Simulation summary

| crystal | space group | system | method | cell volume per atom [Å^3/atom] | measured |
|---|---|---|---|---|---|
| hexagonal NbSiC2 | P63mc | - | PBE | 12.4 | - |
| cubic AuO2 | Fd-3m | - | vdW-DF2 | 17.7 | - |
| orthorhombic ordered Zr0.5Ti0.5GeSe4 | Immm | - | MACE-MPA-0 (machine-learned potential) | 24.7 | - |
| trigonal Sn2GeAl5 | P3m1 | - | PET-MAD-S 1.6 (machine-learned potential) | 22.4 | - |
| tetragonal NiCo5Fe2 | P4/mmm | - | EAM (force field) | 11.2 | - |
| Ti4TaC2N3 | R3m | - | r2SCAN | 10.0 | - |
| hcp Rh | - | at 3 gigapascals | PBEsol | 13.4 | Rh (Fm-3m) at ambient pressure: volume = 13.75 Å³/atom (diffraction) |
| hexagonal Na3Cl2Br | P-6m2 | - | MS2 | 23.6 | - |